First-principles data

Compound; Symmetry; Case; Functional; Remark; Valence band maximum below the vacuum level [eV]; measured
Bi2 Ge1 Te4; R3m; two-dimensional crystal, 1 layer; HSE; doubtful; 4.8; -
(101̄0) alpha-gallium nitride surface; -; 11.0 Å film; revPBE+D3(BJ); -; 5.6; "GaN (P63mc): ionisation energy 7.5 eV (p-type; sum of electron affinity and band gap)"
(110) rock salt sodium bromide surface; -; 10.6 Å film; SCAN; -; 6.2; -
AlSb (aluminum antimonide); F4̄3m; (110) slab, 8.7 Å film; HSEsol; -; 5.4; ionisation energy 5.22 eV (single crystal, (110) face, 2e+17 carriers per cm³, 300 K, p-type, photoemission threshold)
(112̄0) Cd1 Hg2 Se1 Te2 surface; P3m1; 9.2 Å film; LDA; -; 5.3; -
(001) theta-alumina surface; -; 21.9 Å film; GGA-PBEsol; -; 6.6; -
(112̄0) ordered Cd₀.₅Zn₀.₅O surface; R3m; 6.7 Å film; GGA-PBEsol; -; 5.8; -
WMoS4; C2/m; sheet, 2 layers; PBE+D3(BJ); -; 5.3; -
(101̄0) wurtzite aluminum phosphide surface; P6₃mc; 10.0 Å film; PBE+D3(BJ); -; 5.6; -
(010) Ge3 S1 Se1 Te1 surface; Cm; 4.0 Å film; GGA-PBE; -; 5.0; -
HfO₂ (hafnium oxide); P4₂/nmc; (100) slab, 9.0 Å film; HSE06@PBE; -; 6.2; -
GaAlO3; R3c; (11-20) surface, 9.9 Å film; HSE06@PBE; -; 8.4; -
ordered W₀.₅Mo₀.₅O₃; Pm; two-dimensional crystal, 2 layers; optB88-vdW; doubtful; 8.8; -
CdSiAs₂ (cadmium silicon arsenide); -; slab cut parallel to the (112̄0) plane, about 8 Å thick (on the ordered crystal's own axes); r²SCAN; -; 5.1; -
GaBAsSb; R3m; (11-20) surface, 3.8 Å film; PBE+D3; -; 5.1; -
Y₂Se₃ (yttrium(III) selenide); R3̄m; two-dimensional crystal, 2 layers; PBE+D3(BJ); -; 6.5; -
SiGeO4; Cmmm; (010) surface, 15.5 Å film; GGA-PBEsol; -; 7.7; -
2H-WS2; P63/mmc; sheet, 2 layers; LDA; -; 5.6; WS2 (R3m): ionisation energy 5.74 eV (film, 1 layer)
ZrTiSeS5; -; sheet; LDA; doubtful; 5.9; -
Ta2O5; Pmmn; (010) surface, 13.0 Å film; HSE06@PBE; -; 6.8; -
(010) Ge1 O4 Ti1 surface; Cmmm; 13.0 Å film; WC; -; 7.7; -
KF (potassium fluoride); Fm3̄m; (001) slab, 15.9 Å film; PBE+D3; -; 6.0; KF (Fm-3m): ionisation energy 10.44 eV (photoelectric threshold)
α-LiAlO2; R-3m; (11-20) surface, 7.0 Å film; PBE0@PBE; -; 7.3; -
HfTiO4; Pc; (010) surface, 15.0 Å film; vdW-DF-cx; -; 7.4; -
In1 Sb1 Se1 Te2; R3m; two-dimensional crystal, 1 layer; LDA; doubtful; 4.0; -
(100) ordered SrZr₀.₅Ti₀.₅O₃ surface; I4/m; 11.4 Å film; GGA-PBEsol; -; 5.8; -
(112̄0) ordered Cd₀.₅Zn₀.₅Te surface; R3m; 4.4 Å film; LDA; -; 5.5; -
rock-salt AgCl; Fm-3m; (110) surface, 9.6 Å film; r²SCAN+rVV10; -; 5.6; AgCl (Fm-3m): ionisation energy 6 eV (photoemission threshold)
(100) ordered Ga₀.₄Al₀.₆Sb surface; C2; 19.4 Å film; GGA-PBE; -; 4.6; -
SnSSe; P2/m; sheet, 5 layers; PBEsol+D3; -; 6.0; -
(010) α-vanadium pentoxide surface; Pmmn; 17.5 Å film; GGA-PBEsol; -; 6.7; -
BaSrPI; R3m; (11-20) surface, 4.6 Å film; GGA-PBEsol; -; 3.3; -